Simulation summary

Q: What does LDA give for tetragonal Cu$_{2}$Ag$_{2}$Co (I4/mmm, #139) (+2% biaxial strain in the (001) plane)?
A: The density of states within about 0.2 eV of the Fermi energy is 0.793 states/eV per atom, the spin polarization ratio near the Fermi energy is -63.34 %, the largest local magnetic moment (spin contribution) is 1.286 μ_B, the orbital magnetic moment of the most magnetic element is 0.103 μ_B, the energy relative to the unstrained structure is 1.988 meV atom⁻¹ and the average in-plane stress (σ$_{xx}$ + σ$_{yy}$)/2 (tensile > 0) is 1.270 GPa.

Q: What does r2SCAN give for tetragonal Fe$_{5}$BGe$_{2}$ (I4/mcm, #140) (+3% biaxial strain in the (100) plane)?
A: The density of states within about 0.4 eV of the Fermi energy is 0.628 states/eV per atom, the spin polarization ratio near the Fermi energy is -46.15 %, the largest local magnetic moment (spin contribution) is 2.607 μ_B, the energy relative to the unstrained structure is 14.02 meV atom⁻¹ and the average in-plane stress (σ$_{xx}$ + σ$_{yy}$)/2 (tensile > 0) is 6.540 GPa.

Task: estimate the r2SCAN result for Ag2CaSiS4 (Pmn21).
Answer: distance from S to its farthest first-shell neighbor 2.139 angstrom

Task: estimate the rSCAN result for trigonal HfSc$_{2}$Ba$_{3}$O$_{9}$ (P-3m1, #164) (+1% biaxial strain in the (0001) plane, other dimensions held).
Answer: density of states within about 0.4 eV of the Fermi energy 0.809 states/eV per atom

Task: estimate the HSE06 result for trigonal SnPb$_{2}$S$_{2}$Te (P-3m1, #164).
Answer: theoretical electronic band gap 0.60 eV

Task: estimate the PBEsol result for orthorhombic ZrPbF$_{6}$ (Cmme, #67).
Answer: volume 14.0 Å³ per atom

Task: estimate the GW (G0W0@HSE06) result for orthorhombic Cl (Cmce, #64) (at 1.5 GPa).
Answer: theoretical electronic band gap 6.34 eV

Task: estimate the PBEsol result for SrCaMgAl7 (P-4m2) (at 8 GPa).
Answer: density of states within about 0.4 eV of the Fermi energy 0.259 states/eV per atom

Q: What does rVV10 give for monoclinic C$_{26}$H$_{10}$F$_{4}$S$_{4}$ (P2$_{1}$/c, #14) (at 1.5 GPa) (remark: doubtful: the k-points may have missed a band edge, or a crossing of bands)?
A: The hole effective mass (harmonic mean over directions) is 4.076 m₀.

Q: What does PET-OMAD-S (machine-learned potential) give for hexagonal AlCaGe (P-6m2, #187) (remark: without LO-TO splitting)?
A: The top zone-centre optical mode is 374 1/cm.

Task: estimate the rVV10 result for triclinic C$_{6}$Al$_{2}$Cl$_{10}$N$_{2}$S$_{4}$ (P-1, #2) (at 3 GPa).
Answer: volume 18.9 Å³ per atom
As measured, C6Al2Cl10N2S4 (P-1) at ambient pressure has a volume of 22.63 Å³/atom (293 K, diffraction).

Q: What does MACE-MPA-0 (machine-learned potential) give for hexagonal V$_{4}$C$_{2}$AsSe (P-6m2, #187)?
A: The G$_{Hill}$ is 95.90 GPa, the E$_{VRH}$ is 239.2 GPa, the elastic tensor component C$_{11}$ is 286.4 GPa, the elastic tensor component C$_{12}$ is 69.73 GPa, the elastic tensor component C$_{13}$ is 117.6 GPa and the elastic tensor component C$_{33}$ is 235.0 GPa.

Q: What does HSE12+SOC give for rhombohedral Zn$_{2}$SbTi$_{3}$O$_{8}$ (R-3m, #166) (+1% biaxial strain in the (10-10) plane)?
A: The density of states within about 0.4 eV of the Fermi energy is 0.160 states/eV per atom.

Task: estimate the PBEsol result for CSi4 (Imm2) (+3% biaxial strain in the (001) plane) (remark: doubtful: the k-mesh, or the interpolation on it, may be too coarse).
Answer: density of states within about 0.2 eV of the Fermi energy 0.048 states/eV per atom

Task: estimate the r²SCAN+D3(BJ) result for monoclinic Sn$_{2}$ZrS$_{4}$Se$_{2}$ (C2/m, #12) (-1.5% biaxial strain in the (001) plane).
Answer: volume 23.6 Å³ per atom

Task: estimate the HSEsol result for trigonal Ga$_{2}$AlIn$_{3}$P$_{3}$Sb$_{3}$ (P31m, #157) (P31m order with 67% unlike pairs).
Answer: theoretical electronic band gap 0.55 eV